[DFT (PBE)] RuSi₂ (Fm-3m): atomic volume = 15.3 Å³ per atom
[DFT (PBE)] VNbTa (Imma), under biaxial strain of -0.75% in the (001) plane: atomic volume = 16.8 Å³ per atom
[rev-vdW-DF2] D022 Al₃Ta: atomic volume = 15.8 Å³ per atom; vs measured: volume 15.75 Å³/atom (293 K, diffraction)
[SevenNet-0 (machine-learned potential)] Ti₂ZrBa₃O₉ (P4/mmm), under biaxial strain of -3% in the (100) plane: atomic volume = 13.4 Å³ per atom
[PET-OMat-S (machine-learned potential)] Ti₂Pb₃SiO₉ (P4/mmm), P = 10 GPa: atomic volume = 11.3 Å³ per atom
[PET-OMat-S (machine-learned potential)] wurtzite InN (P63mc): atomic volume = 16.1 Å³ per atom; vs measured: volume 15.39 Å³/atom (diffraction)
[DFT (PBEsol)] TiZrSe₄ (P-4m2): atomic volume = 21.9 Å³ per atom; vs measured: TiZrSe4 (P2/m): volume 23.13 Å³/atom (diffraction)
[SevenNet-0 (machine-learned potential)] In₂CaAsP (P6₃mc): atomic volume = 26.5 Å³ per atom
[MEAM (force field)] Pt₃Fe (P4/mmm), P = 1.5 GPa: atomic volume = 14.1 Å³ per atom; vs measured: Pt3Fe (Pm-3m) at ambient pressure: volume 14.42 Å³/atom (diffraction)
[DFT (PBEsol)] Os₂RbO₆ β-pyrochlore, under biaxial strain of +1% in the (001) plane: atomic volume = 14.6 Å³ per atom; vs measured: unstrained Os2RbO6 (Fd-3m): volume 14.34 Å³/atom (2 K, diffraction)
[PBE+D3(BJ)] PtVHfTe₆ (P3m1): atomic volume = 26.0 Å³ per atom
[DFT (PBEsol)] Ta₂LaNaO₆ (P4/mmm): atomic volume = 12.8 Å³ per atom
[DFT-LDA] β′-AlNi₂Ti: atomic volume = 12.0 Å³ per atom
[SevenNet-l3i5+D3(BJ) (machine-learned potential)] SnCl₄ (P2/c), under biaxial strain of +2.4% in the (001) plane: atomic volume = 28.2 Å³ per atom
[DFT (PBEsol)] L12 MnPt3 (Pm-3m): atomic volume = 14.5 Å³ per atom; vs measured: volume 14.83 Å³/atom (diffraction)
[PBE+D3] wurtzite AlP (P63mc): atomic volume = 20.6 Å³ per atom
[DFT (PBE)] SnSrCs₂Cl₆ (P4/mmm): atomic volume = 36.7 Å³ per atom
[SevenNet-0 (machine-learned potential)] SnAuMgAg (F-43m), P = 1.5 GPa: atomic volume = 19.6 Å³ per atom
[MACE-MPA-0 (machine-learned potential)] ZrSiC₂ (P3m1): atomic volume = 13.4 Å³ per atom
[PET-OMAD-S (machine-learned potential)] HfSnO4 (I41/a): atomic volume = 11.2 Å³ per atom
[DFT (PBEsol)] Pd₂Ru₂GeSi₃ (Pm): atomic volume = 14.2 Å³ per atom
[DFT (PBEsol)] AgInB2C2 (P-3m1): atomic volume = 11.0 Å³ per atom
[DFT (r2SCAN)] InCdCuO₃ (P3m1): atomic volume = 12.3 Å³ per atom
[DFT (PBEsol)] Ge₁₅Si (Pm): atomic volume = 22.7 Å³ per atom
[DFT (r2SCAN)] pyrite IrO₂: atomic volume = 9.8 Å³ per atom; vs measured: IrO2 (P42/mnm): volume 10.68 Å³/atom (diffraction)
[DFT (PBE)] Al₂GaYN₄ (P3m1), under uniaxial strain of -2% in the [0001] direction: atomic volume = 12.6 Å³ per atom
[revPBE] TiHfO₄ (I-4m2), under biaxial strain of -1.6% in the (001) plane: atomic volume = 13.1 Å³ per atom
[DFT (PBEsol)] cubic TiPbO₃ (Pm-3m): atomic volume = 12.1 Å³ per atom; vs measured: TiPbO3 (P4mm): volume 12.68 Å³/atom (298 K, diffraction)
[PBE+D3(BJ)] Mo₃WTe₈ (Pm), P = 4 GPa: atomic volume = 22.7 Å³ per atom
[PBE+D3(BJ)] Au2AgBi (P-6m2): atomic volume = 22.8 Å³ per atom
[PET-OMat-S (machine-learned potential)] AlGaO₃ (R-3): atomic volume = 9.4 Å³ per atom
[DFT (PBE)] Zn₂HgO₃ (Cm): atomic volume = 14.1 Å³ per atom